First-principles data

Li2Ga2GeS6 (space group Fdd2) / Pollmann-Büttner model on r²SCAN+rVV10, with the ions' screening / phonon-screened direct-exciton binding energy E_b: 0.1328 eV / direct exciton radius including ionic screening: 6.9 Å
Pd2PbO4 (space group I4_1/a) / DFT (r2SCAN) / mean atomic volume: 12 Å³/atom
AuCuTe2Se2 (space group P2_1/m) / r²SCAN+rVV10 / mean atomic volume: 25 Å³/atom
AlInZnSe4 (space group I-4) / hybrid DFT (HSE06) / computed electronic band gap: 2.4 eV
W2VTi (space group Immm) / DFT (r2SCAN) / bulk modulus B_0: 206 GPa
alpha-Bi2O3 / r²SCAN+rVV10 / bulk modulus B_0: 68 GPa [experimental value: bulk modulus = 85.4 GPa (alpha, monoclinic, powder, 300 K, high-pressure synchrotron XRD)]
W2Sr2N5 (space group C2/m) / hybrid DFT (HSE06) / net magnetization: 0.0 μB/atom
InY4Li2Ge4 (space group C2/m) / DFT (r2SCAN) / formation energy from the elements: -0.8 eV atom⁻¹
Al2SeO6(110) (space group P4_2/mnm) / DFT (r2SCAN) / surface energy per unit area: 1.3 J m-2
VMnLiO4 (space group P4_122) / r²SCAN+U / bulk modulus B_0: 112 GPa
palmierite-type V2Ba3O8, element: O, site: O1 / the Bethe-Salpeter equation for an X-ray absorption spectrum (on r²SCAN's bands) (remark: at one of O's 2 sites) / O K-edge XANES first-peak cross section (BSE): 2.14 Mb
BiAl2As (space group P-4m2) / DFT (r2SCAN) / electronic part of the relative permittivity at the r²SCAN level: 11.16